First-principles data

crystal; symmetry; case; method; remark; result; measured
rhombohedral Ag2Cu3; R-3m, #166; -; TPSS; -; DOS near E_F (about ±0.2 eV) 0.285 states/eV per atom; -
hexagonal FeSi (iron monosilicide); P6_3/mmc, #194; started as NiAs type; GGA-PBE; doubtful: it includes the strain energy of another functional's geometry; energy per atom referenced to the P213 structure 174.7 meV/atom; -
monoclinic InAl5P6; Cm, #8; on the lattice of GaAl5P6; rSCAN; -; hole conductivity effective mass (directional harmonic mean) 0.451 m_e; -
MgNiSe2; Cm; -; GGA-PBE; -; "DOS near E_F (about ±0.4 eV) 0.682 states/eV per atom; DOS spin polarization near E_F -15.17 %; maximum local spin moment 0.640 μB"; -
Cd2SSe; Pm; -1.5% uniaxial strain along [100], other dimensions held; Stillinger-Weber (force field); -; "strain energy 1.992 meV/atom; σ (uniaxial, tension positive) -1.641 GPa"; -
TiNiSi; P-62m; -; PET-OMat-S (machine-learned potential); -; average volume per atom 13.2 Å^3/atom; TiNiSi (Pnma): volume 13.19 Å³/atom (diffraction)
TaCrC2; P4/mmm; -; GGA-PBE; -; average volume per atom 10.3 Å^3/atom; -
CoAs; P63/mmc; -; AM05; -; calculated energy band gap 0.00 eV; CoAs (Pnma): band gap 0 eV (metallic, no gap)
cubic FeCoZnSi; F-43m, #216; at 6 GPa; r²SCAN; -; "DOS at E_F 0.618 states/eV per atom; mean carrier speed at the Fermi energy 3.116 10⁵ m/s; DOS spin polarization near E_F -65.09 %; maximum local spin moment 2.752 μB"; -
Fe2AsI; -; 2D slab; rSCAN; -; "DOS near E_F (about ±0.2 eV) 0.517 states/eV per atom; DOS spin polarization near E_F -31.59 %; maximum local spin moment 2.729 μB"; -
simple cubic silicon; -; -; GGA-PBEsol; -; average volume per atom 15.9 Å^3/atom; Si (Fd-3m): volume 20.02 Å³/atom (diffraction)
hcp cobalt; P6_3/mmc, #194; -; GGA-PBEsol; -; net spin moment 1.58 μB per atom; saturation moment per atom 1.7 μB (bulk)
monoclinic Zr2Mo5CrN8; P2/m, #10; +3.6% biaxial strain in the (001) plane; GGA-PBEsol; doubtful; net spin moment 0.07 μB per atom; -
Ru2GeSi; P21; -; PET-OMAD-S (machine-learned potential); -; average volume per atom 13.5 Å^3/atom; -
trigonal ordered PtReS3.5Se0.5; P3m1, #156; -; PBE+D3(BJ); -; average volume per atom 18.0 Å^3/atom; -
monoclinic ordered Hf0.75Zr0.25Se2; P2/m, #10; +1.5% biaxial strain in the (100) plane; PBE+D3(BJ); -; calculated energy band gap 0.24 eV; -